First-principles data

Compound	Symmetry	System	Theory	Remark	Computed band gap E_g [eV]	lab value
intermetallic Sc5Pt4Sn	P4/mmm, tetragonal	-	vdW-DF	-	0.00	-
MoWN4 (molybdenum tungsten nitride)	P-6m2, hexagonal	+3% (11-20) biaxial strain	HSE06	-	1.36	-
NiPtSi2	Pmc21	-	PBEsol	-	0.00	-
HfPdSb	P-62m	-	AM05	-	0.00	-
FePdS2 (iron palladium sulfide)	P-6m2, hexagonal	uniaxial [0001] strain of -3%, laterally clamped	HSE06	-	0.00	-
Hf3ZrO8 (hafnium zirconium oxide)	P-4m2, tetragonal	(001) in-plane biaxial strain of -3%, no out-of-plane cell relaxation	HSE06@PBE	-	6.39	-
Ge2Si	I4/mmm, tetragonal	-	AM05	-	0.00	-
zinc-blende BN	-	-2% (111) biaxial strain	PBEsol	-	4.25	unstrained BN (zincblende, F-43m): band gap = 6.4 eV (300 K)
PdAuSn6	R-3	-	LDA	-	0.00	-
Sr2RuS4 (strontium ruthenium sulfide)	I4/mmm, tetragonal	at 2 GPa	vdW-DF-cx	-	0.00	-
intermetallic ZrGaZn2	I4/mmm, tetragonal	-	MS1	-	0.00	-
CdZnO2 (cadmium zinc oxide)	Pmmn, orthorhombic	-	PBEsol	-	0.00	-
LaPdPtGe2 (lanthanum palladium platinum germanide)	C2, monoclinic	-	HSE03	-	0.00	-
NaMg2InSe4 (sodium magnesium indium selenide)	Aem2, orthorhombic	-	r2SCANh	-	2.46	-
GeCl2F	I4/mmm	-	B1WC	-	2.14	-
VW2MoSe8 (vanadium tungsten molybdenum selenide)	Imm2, orthorhombic	-	r2SCAN+D3(BJ)	-	0.00	-
LaRhIn4Si2 (lanthanum rhodium indium silicide)	P4/mmm, tetragonal	-	PBEsol	-	0.00	-
MnTaSe3	P21/m	at 2 GPa	HSE06	-	0.00	-
Pb2HfNbO6 (lead hafnium niobium oxide)	Fm-3m, cubic	-	AM05	-	0.00	-
NaScAg2Cl6	R3	at 6 GPa	GW (G₀W₀@HSE06)	-	5.91	-
AgCrP2S6	P2/c, monoclinic	-	HSE12s	not the ground state	2.27	optical gap = 1.32 eV (300 K, absorption onset from transmission and reflection)
SnW3Se5Te3	P3m1, trigonal	constrained to the VW3Se5Te3 lattice	HSE06	-	0.00	-
NpBr4	I41/amd	+1.5% biaxial strain in the (100) plane	optB86b-vdW+U+SOC	-	0.59	-
intermetallic Mg3Pb3Cu4In4	C2/m, monoclinic	C2/m configuration, 100% heteroatomic pairs	optPBE-vdW	-	0.00	-
Ta4Fe2NiPtSn4	I-4, tetragonal	-	PBEsol	-	0.58	-
intermetallic Pd3Al5	Pmmm, orthorhombic	constrained to the Ag3Al5 lattice	HSE06	-	0.00	-
TiSnS4 (titanium tin sulfide)	P2/m, monoclinic	-	PBEsol+DMFT	-	0.00	-
Nb2MoAl	P42/mmc	-	HSE06	-	0.00	-
InGaPAs	Pmn21, orthorhombic	-	LDA	-	0.26	-
K2TaAlO6	Fm-3m	-	HSE06	-	0.00	-
intermetallic TiTa	Pmmn, orthorhombic	constrained to the TiMo lattice	PBEsol	-	0.00	-
ScPd5Al4	P4/mmm	-	HSE03	-	0.00	-